Calculated properties

trirutile WCr2O6
functional: hybrid DFT (HSE06)
largest atomic moment: 2.43 μB
magnetisation: 0.00 T
lead of parallel spins over the best other order: -15 meV per magnetic atom
measured: ordered moment = 2.14 μB (for Cr, 4.2 K)

Sn2Se3 (tin sesquiselenide) (C2/m)
functional: r2SCAN+rVV10
shear modulus: 20 GPa
Young's modulus: 53 GPa

LiHfRh4Ga2 (P4/mmm)
functional: DFT (r2SCAN)
shear modulus: 89 GPa
Young's modulus: 231 GPa

CaN4 (I41/amd)
functional: DFT (PBEsol)
net magnetic moment: 0.00 μB per atom

AlSiS (R-3m), (0001) surface
functional: DFT (r2SCAN)
ionization potential: 4.80 eV

LaGeSe3 (P21/c)
functional: r2SCAN+rVV10
formation energy: -1.27 eV per atom

CaCdFeGaO5 (P212121)
functional: DFT (r2SCAN)
bulk modulus: 144 GPa

Lu2(CN2)3 (lutetium carbodiimide) (C2/m), temperature: 1600
functional: PET-MAD, by classical dynamics at 300 K
linear thermal expansion at 300 K in dynamics under a universal potential: 2.4 10⁻⁶/K

tetragonal strontium titanium trioxide
functional: hybrid DFT (HSE06)
computed least direct gap: 3.40 eV
density: 5.16 g/cm³
energy above competing phases: -35 meV/atom
measured: band gap = 3.26 eV (perovskite, single crystal, 3 K, optical absorption); SrTiO3 (Pm-3m): density = 5.13 g/cm³ (specific gravity)

Zr2Y5N6F2 (R-3m)
functional: DFT (r2SCAN)
bulk modulus: 117 GPa

Ni2YbAs2 (P4/nmm)
functional: DFT (r2SCAN)
net magnetic moment: 0.00 μB per atom

ordered Mg2.75Zn0.25PN (P1)
functional: r2SCAN, without spin-orbit coupling, at 300 K
density-of-states mass of the electrons: 0.33 mₑ
density-of-states mass of the holes: 0.67 mₑ

Re2Si3 (I4/mmm)
functional: DFT (r2SCAN)
shear modulus: 68.2 GPa
Young's modulus: 189 GPa

AgY4Na3Se6S2 (R-3m)
functional: DFT (r2SCAN)
bulk modulus: 48 GPa

BaAl2Sn2 (Pnma)
functional: DFT (r2SCAN)
volume: 29.1 Å³ per atom

Co9Ge (Cmmm)
functional: DFT (r2SCAN)
formation energy: 0.02 eV per atom

Fe2Co2O3N (Cmm2)
functional: DFT (r2SCAN)
net magnetic moment: 0.00 μB per atom

GaZn3Co (R-3m)
functional: DFT (r2SCAN)
shear modulus: 62 GPa
Young's modulus: 154 GPa

Rb3Sr2NbO6 (C2/m)
functional: an estimate of Ce³⁺'s light (r2SCAN+U ΔSCF and a learned potential's force constants, scaled to measurement)
estimated energy of Ce³⁺'s 5d-4f emission: 1.84 eV

Li3Zn4AsS8 (P-4)
functional: hybrid DFT (HSE06)
computed least direct gap: 2.08 eV

Al4BeAs4Te (Imm2)
functional: DFT (r2SCAN)
net magnetic moment: 0.00 μB per atom

ZrMgCl6 (P-31c)
functional: r2SCAN+rVV10
net magnetic moment: 0.00 μB per atom

RuFe8W7Si8 (F-43m)
functional: DFT (r2SCAN)
volume: 13.9 Å³ per atom

Tl2InSe3 (Ibam)
functional: r2SCAN+rVV10
density: 7.52 g/cm³
energy above competing phases: 1 meV/atom
cohesive energy: 3.14 eV/atom

Ga2S3 (digallium trisulfide) (Cmc21)
functional: DFT (r2SCAN)
electronic permittivity by r2SCAN: 4.47
measured: Ga2S3 (γ, F-43m): electronic permittivity = 5.8 (298 K, infrared reflectivity)

rock-salt CaTe (Fm-3m)
functional: the study of doping limits (r2SCAN+rVV10, against HSE06's band edges)
p-type doping limit above the valence-band top: -0.63 eV
n-type doping limit below the conduction-band bottom: -1.18 eV

CuB2O4 (copper(II) metaborate) (I-4), (101) surface plane
functional: r2SCAN+U
remark: may be polar
surface energy: 0.98 J/m²

NiHfGe(210) surface (Pnma)
functional: DFT (r2SCAN)
remark: on (210), nearest to Ni
energy of CH4's fragments side by side in r2SCAN: 0.05 eV

Ni3GaAlSi4 (Imm2), (010) surface, no spin
functional: DFT (r2SCAN)
surface energy: 1.62 J/m²

Li2Ca3Mg2Al2N6 (P21/c)
functional: r2SCAN+rVV10
net magnetic moment: 0.00 μB per atom

Tc2Mo2C3 (P-6m2)
functional: DFT (r2SCAN)
formation energy: -0.11 eV per atom

YZnAsO (P63mc)
functional: r2SCAN+rVV10
net magnetic moment: 0.00 μB per atom